Simulation summary

## Mg4RhNi (I422, tetragonal)
TM results
remark: doubtful: it includes the strain energy of another functional's geometry
energy of formation: -0.19 eV per atom

## Y5S7 (C2/m, monoclinic), substitutional P impurity at the S site (P_{S}) (site 2 of 4), substitution level 1/21
r2SCAN meta-GGA results
density of states within about 0.4 eV of the Fermi level: 0.126 states/eV per atom

## NiAu3 (P4/mmm, tetragonal), (110) facet, 4.1 Å thick film
DFT (PBEsol) results
net moment: 0.11 μB per atom

## iron trigallide (P4_2/mnm, tetragonal), substitutional Li impurity at the Ga site (Li_{Ga}) (3-fold site), substitution level 1/24
N12 results
net spin moment of the cell: 1.976 μB
largest spin moment on one atom: 0.959 μB

## LaAuZn2Ge (I4mm)
r2SCAN meta-GGA results
energy of formation: -0.65 eV per atom

## Au6Ag15Zn10Ni2 (Cm, monoclinic), small pair separation
DFT (PBEsol) results
density of states within about 0.4 eV of the Fermi level: 0.350 states/eV per atom

## Ti5Cu3 (P4/mmm, tetragonal), substitutional Nb impurity at the Ti site (Nb_{Ti}) (site 2 of 3), substitution level 1/20
EV93 results
density of states within about 0.4 eV of the Fermi level: 0.949 states/eV per atom

## Ta3Ru (Pm-3n), Pd substituting for Ru, 1 in 8
DFT (PBEsol) results
density of states within about 0.4 eV of the Fermi level: 0.621 states/eV per atom

## Hf6Fe5Ni (Immm)
DFT (PBEsol) results
lattice constant a: 4.402 Å
lattice constant b: 6.184 Å
lattice constant c: 13.20 Å
density: 13.02 g/cm³
mean distance to the nearest neighbour: 2.672 Å
shortest distance between two atoms: 2.666 Å

## CsPdTe (C2/m, monoclinic)
SevenNet-0 (machine-learned potential) results
energy of formation: -0.74 eV per atom

## PbMgSnSe3 (C2, monoclinic)
DFT-LDA results
calculated band gap: 0.36 eV

## FrCuCl3 (C2/c, monoclinic), neutral Fr-site vacancy (V_{Fr}), 30 atoms per supercell, pure elements as reference
N12 results
remark: doubtful
defect formation energy: 4.30 eV

## La4Al3O10 (I4/mmm, tetragonal), substitutional C impurity at the O site (C_{O}) (site 3 of 4), 10% C doping
OFR2 results
density of states within about 0.4 eV of the Fermi level: 0.180 states/eV per atom

## silver copper sulfide (Cmcm, orthorhombic)
DD-r2SCANH results
calculated widest gap near the Fermi level: 0.968 eV
calculated gap between filled and empty levels: 0.968 eV
experiment: AgCuS (room-temperature orthorhombic (beta), Cmc21): band gap = 0.9 eV (optical diffuse reflectance)

## Si2SSe3 (Cm, monoclinic), substitutional Cl impurity at the Se site (Cl_{Se}) (site 3 of 3), substitution level 1/18
rVV10 results
remark: doubtful: the moment doesn't fit the electron count, so bands are partly filled on this k-mesh
net spin moment of the cell: 0.777 μB
largest spin moment on one atom: 0.095 μB

## V3Te (Pm-3n, cubic), substitutional Se impurity at the Te site (Se_{Te}), substitution level 1/8
PET-OMAD-S (machine-learned potential) results
substitution energy: -0.32 eV